Calculated properties

Sr2InBiO2Te3 (space group Cm) / DFT (PBEsol) / calculated minimum direct energy gap 0.642 eV
In4ZrTe4 (space group P-1), +2% uniaxial strain along [001], other dimensions held / HSE06 hybrid DFT / calculated Eg 0.00 eV
orthorhombic CoAgInSb (space group Pmn21), keeping the CoNiInSb lattice / r2SCAN meta-GGA / calculated Eg 0.00 eV
monoclinic PbCdSn2Se4 (space group P2/m) / r²SCAN-L / atomic volume 27.1 Å3/atom
tetragonal Zr2Cu2GeSiSb2 (space group P-4m2) / WC / density of electronic states g(E) within roughly 0.2 eV on either side of the Fermi level 0.223 states/eV per atom
orthorhombic CoNi7B4 (space group Amm2), +2% [001] uniaxial strain / SOGGA / magnetic moment 0.05 μB per atom
YLuCu2Te4 (space group P2/m) / MACE-MPA-0+D3(BJ) (machine-learned potential) / E_f -0.85 eV/atom
IrTeBr (space group P3m1) / vdW-DF / atomic volume 28.5 Å3/atom
monoclinic As (space group C2/m) / r²SCAN+D3(BJ) / density of electronic states g(E) within roughly 0.4 eV on either side of the Fermi level 0.115 states/eV per atom / isotropic shear modulus μ (Hill approximation) 29.50 GPa / Young's modulus (Voigt–Reuss–Hill average) 71.95 GPa / Poisson's ratio (Voigt–Reuss–Hill average) 0.219 [measured: As (R-3m): Young's modulus 75.8 GPa]
monoclinic Si2GeSn (space group P2/m), biaxially strained by +1.5% in the (010) plane / r²SCAN-L / atomic volume 24.7 Å3/atom
CsZn4As3 (space group P4/mmm) / DFT-LDA / atomic volume 21.7 Å3/atom [measured: volume 23.08 Å³/atom (200 K, diffraction)]
C7H8S (space group P21), +2.4% biaxial strain in the (010) plane / r²SCAN+D3(BJ) / maximum first-shell H–neighbour separation r_max 1.348 Å / out-of-plane strain normal to (010) -2.774 %
Ni7Co (space group R-3m) / r2SCAN meta-GGA / density of electronic states g(E) within roughly 0.2 eV on either side of the Fermi level 1.028 states/eV per atom / spin polarisation in the vicinity of the Fermi level -69.93 % / max. atomic spin moment ms 2.072 μB
tetragonal Hg2SiS4 (space group I-42m) / vdW-DF2 / E_f -0.65 eV/atom
cubic Xe (space group Im-3m) / r2SCAN meta-GGA (remark: doubtful: it includes the strain energy of another functional's geometry) / structural energy difference ΔE relative to the hcp phase 6.84 meV per atom
rhombohedral Cd2In2O5 (space group R3m) / r2SCAN meta-GGA / effective mass of electrons 0.14 m₀